Calculated properties

Crystal	Symmetry	Theory	Result	observed
tetragonal SnFe2Mn	P4/mmm	rVV10	net moment 0.23 μB/atom	SnFe2Mn (P63/mmc): saturation moment per atom = 1.468 μB (polycrystal, 10 K)
Cd5PbSe6	P-3m1	PET-OMAD-S (machine-learned potential)	energy of formation -0.48 eV/atom	-